crystal; symmetry; case; measured; theory; remark; result
CaZrNi6B; P4mm; -; -; PBEsol; -; average volume per atom 12.4 Å3/atom
HfZrNbN3; Imm2; +0.75% biaxial strain parallel to (100); -; SevenNet-0 (machine-learned potential); -; average volume per atom 11.8 Å3/atom
GeSb2Te4; -; sheet, +4% uniaxial strain along a shortest lattice vector, other dimensions held; -; LDA; doubtful: the gap is so narrow that the bands may be crossed or inverted; calculated min. direct gap 0.302 eV
Fe3TeO6; R3; uniaxial [0001] strain of +1.5%; -; PBE; -; "electronic DOS in a window of about ±0.2 eV centered on the Fermi energy 0.740 states/eV per atom; spin polarization near the Fermi level -41.72 %; maximum local spin moment 3.644 μB; elastic strain energy 0.766 meV per atom; uniaxial stress (+ tensile, − compressive) 1.389 GPa"
In2Ga3YN6; P3m1; +1.5% biaxial strain parallel to (0001); -; HSE06@PBE; -; calculated band gap 1.53 eV
Cu2AlGaO4; P-3m1; -; -; SevenNet-l3i5 (machine-learned potential); -; elastic constant C44 32.46 GPa
LiZnP; F-43m; -; -; CHGNet 0.3.0 (machine-learned potential); -; "longitudinal wave speed c_L in a polycrystal 4.415 km s⁻¹; speed of sound (shear waves, polycrystal) 1.877 km s⁻¹; Debye temperature Θ_D from the average sound velocity 252.3 K"
In3GaSe3S; -; sheet; -; PBEsol; doubtful; electron affinity χ 4.48 eV
L10 MnPd; P4/mmm; -; volume 14.84 Å³/atom (diffraction); PBE; not the ground state; average volume per atom 15.2 Å3/atom
CdIn2SiO6; P-6m2; -; -; MACE-MPA-0 (machine-learned potential); -; average volume per atom 13.4 Å3/atom
NaLiMn2O4; P2; uniaxial [001] strain of -3%; -; SevenNet-0+D3(BJ) (machine-learned potential); -; "elastic strain energy 4.124 meV per atom; uniaxial stress (+ tensile, − compressive) -4.377 GPa"
WMoS3Se; P3m1; uniaxial [0001] strain of -3%; -; PBE+D3(BJ); doubtful; "ε_∞ (isotropic average) 13.49; zero-frequency electronic refractive index (directional average) 3.673"
ordered Ge0.25Si0.75O2; C2; -; -; RPBE; -; calculated min. direct gap 4.842 eV
GeSn4S2Te3; I4mm; -; -; HSEsol; -; calculated min. direct gap 0.376 eV
orthorhombic YBa2Cu3O7; -; -3% biaxial strain parallel to (010); unstrained YBa2Cu3O7 (Pmmm): volume 13.30 Å³/atom (diffraction); SevenNet-0 (machine-learned potential); -; average volume per atom 13.3 Å3/atom
Cd3ZnS3Se; R3m; +2.4% biaxial strain in the (10-10) plane, other dimensions held; -; revTPSS; -; calculated min. direct gap 1.107 eV
Hf2Zr2CN3; Imm2; -; -; WC; -; electronic DOS in a window of about ±0.2 eV centered on the Fermi energy 0.267 states/eV per atom
TiMo6Al; Pm-3; uniaxial [111] strain of +3%; -; LAK; -; electronic DOS in a window of about ±0.2 eV centered on the Fermi energy 0.689 states/eV per atom
ZnMn2O4; I41/amd; -; -; LDA; not the ground state; maximum local spin moment 3.353 μB
Fe3Co2Cu7; P-4m2; on the lattice of Fe3Co2Ni7; -; PBEsol; -; calculated band gap 0.00 eV
B2NP; P-6m2; -; -; HSE06; -; calculated band gap 0.82 eV
K6Si2O7; P21/c; at 8 GPa; -; r2SCAN; -; "distance from K to its farthest first-shell neighbor 2.885 angstrom; ΔV/V_0 -11.98 %"
Bi2Se; P-3m1; +1% biaxial (0001) strain at constant perpendicular cell length; -; GFN1-xTB (tight binding); doubtful: it relaxed to a cell whose proportions differ from the given one's by over 8%; "elastic strain energy 3.258 meV per atom; average in-plane stress (tensile positive) 1.748 GPa"
Zr5C2N3; R-3m; -; -; WC; -; electronic DOS in a window of about ±0.2 eV centered on the Fermi energy 0.239 states/eV per atom
ordered Mg0.4Zn0.6O; Imm2; uniaxial [100] strain of +2%; -; PBEsol; -; "a-axis lattice constant 3.297 angstrom; lattice parameter b 16.15 angstrom; cell length c 4.474 angstrom; crystal density 4.527 g/cm^3; avg. NN distance r_NN 1.974 angstrom; shortest bond length from O to its first coordination sphere 1.972 angstrom"
GaP; R-3m; at 8 GPa; GaP (phase not stated) at ambient pressure: band gap 2.25 eV (300 K, thermal band gap); HSE06@PBE; -; calculated band gap 1.33 eV
LiBiI4; Imma; -; -; r2SCAN; -; "a-axis lattice constant 8.631 angstrom; lattice parameter b 8.847 angstrom; cell length c 12.32 angstrom; crystal density 5.109 g/cm^3; avg. NN distance r_NN 3.045 angstrom; shortest bond length from Bi to its first coordination sphere 3.065 angstrom"
iron(II) chloride; C2/m; constrained to the MnCl2 lattice; -; LDA; doubtful; electronic DOS in a window of about ±0.4 eV centered on the Fermi energy 1.198 states/eV per atom
AuGaSeTe; P4/mmm; -; -; MACE-MPA-0 (machine-learned potential); -; "modulus of rigidity (Hill average) 19.68 GPa; Young's modulus (Voigt–Reuss–Hill average) 52.29 GPa; Voigt-Reuss-Hill Poisson ratio ν_VRH 0.328; longitudinal wave speed c_L in a polycrystal 3.043 km s⁻¹; speed of sound (shear waves, polycrystal) 1.539 km s⁻¹; Debye temperature Θ_D from the average sound velocity 179.0 K"
Nb5C2N3; Immm; +1.2% biaxial strain parallel to (001); -; PET-OMAD-S (machine-learned potential); -; "elastic strain energy 4.848 meV per atom; average in-plane stress (tensile positive) 5.845 GPa"
V3Mn3Sn2; Pm; -; -; MACE-MPA-0 (machine-learned potential); -; bulk modulus B 97 GPa
gallium(III) arsenide; P6_3/mmc; under an applied pressure of 8 GPa; GaAs (F-43m) at ambient pressure: volume 22.59 Å³/atom (diffraction); GFN1-xTB (tight binding); -; average volume per atom 17.9 Å3/atom